Computed values

| formula | space group | case | experimental value | method | remark | result |
|---|---|---|---|---|---|---|
| orthorhombic perovskite YScO3 | - | +1% strain applied along the [100] axis | - | r²SCAN | - | strong-absorption edge at α = 10 × 10⁴ cm⁻¹ 5.403 eV; reflectance R at λ = 589 nm 12.93 %; refractive index n (λ = 589 nm) 2.123; k at 589 nm 0.000; refractive index n (λ = 193 nm) 2.833; k at 193 nm 0.987 |
| KBe2F5 | #5 | uniaxial ε_[001] = +1%, ε⊥ = 0 | - | mTASK | - | calculated smallest valence-to-conduction band gap at the same k-point 12.71 eV |
| AgGaSe2 | P-4m2 | - | - | PET-OMat-S (machine-learned potential) | - | G_Hill 17.97 GPa; Young's modulus (Voigt–Reuss–Hill average) 48.13 GPa; stiffness matrix element C11 76.94 GPa; stiffness matrix element C12 26.36 GPa; stiffness matrix element C13 42.45 GPa; stiffness matrix element C33 73.94 GPa |
| TiMnSe4 | #10 | - | - | r2SCAN+rVV10 | - | total magnetic moment per atom 0.51 Bohr magnetons per atom |
| UMn2Ge2 | #139 | biaxially strained by +1.2% in the (001) plane | UMn2Ge2 (I4/mmm): net moment = 1.2 μB/atom (roughly, at a low temperature, by pulsed-field magnetisation, on a single crystal) | GGA-PBEsol | - | total magnetic moment per atom 1.14 Bohr magnetons per atom |
| PbSnCdSe3 | #44 | - | - | r²SCAN | - | density ρ 6.994 g/cc; avg. NN distance rNN 2.882 Å; lattice parameter along the a axis 4.194 Å; unit-cell edge length b 6.049 Å; unit-cell parameter c 12.64 Å; ⟨dNN⟩ (Cd site, 6-fold coordination) 2.905 Å |
| Al2PSb | #156 | - | - | HSE | - | calculated smallest valence-to-conduction band gap at the same k-point 0.941 eV |
| Zr3S4Te2 | #12 | - | - | r²SCAN | doubtful: it includes the strain energy of another functional's geometry | E_form -1.55 eV/atom |